First-principles data

HfZrSe₂Te₂ (P-3m1, trigonal), +0.5% isotropic strain within the (0001) plane by HSE06+D3(BJ) → computed band gap 0.0 eV
Li2InGaTe4 (I-4) by hybrid DFT (HSE06) → computed band gap 2.4 eV
Ta₂Si₃C₄Ge (I-4m2, tetragonal), -4.5% isotropic strain within the (110) plane by hybrid DFT (HSE06) → computed band gap 0.0 eV
In2Ga2AsP2Sb (P2) by r2SCAN+rVV10 → computed band gap 0.3 eV
Sc2HfO (P63/mmc) by DFT-PBEsol → computed band gap 0.0 eV
tantalum niobium carbide (Ta₅NbC₄) (P4/m, tetragonal), 6 GPa by hybrid DFT (HSE06) → computed band gap 0.0 eV
Mg-Y-Cu compound MgYCu₄ (F-43m, cubic) by DFT-PBEsol → computed band gap 0.0 eV
GaBP₂ (P-4m2, tetragonal), +1% axial strain in the [001] direction by MN12-SX → computed band gap 1.0 eV
Bi₂Si₂O₇ (C2/m, monoclinic) by r2SCAN+D3(BJ)-ATM → computed band gap 2.8 eV
GeBi2Se4 (R-3m), at 1 GPa by HLE17 → computed band gap 0.9 eV
AlB₂N₃ (Cmc2₁, orthorhombic), +3% isotropic strain within the (001) plane by B3LYP → computed band gap 6.1 eV
cadmium mercury telluride (CdHgTe₂) (P-4m2, tetragonal), m/n superlattice, m = 3, n = 3 by evGW0@r2SCAN → computed band gap 0.6 eV
zirconium tungsten oxide (ZrW₃O₈) (P1, triclinic) by hybrid DFT (HSE06) (remark: doubtful) → computed band gap 0.3 eV
lanthanum oxybromide (P4/nmm, tetragonal) by hybrid DFT (HSE06) (remark: doubtful: it relaxed to a cell whose proportions differ from the given one's by over 8%) → computed band gap 5.5 eV; vs experimental value: band gap 5.35 eV (powder, diffuse reflectance)
W-Mo-Rh-Ag compound WMoRhAg (Pmmm, orthorhombic) by PBEsol+DMFT → computed band gap 0.0 eV
MgPbSn2Te4 (P2/m), +4.5% biaxial strain in the (001) plane, other dimensions held by SCAN → computed band gap 0.2 eV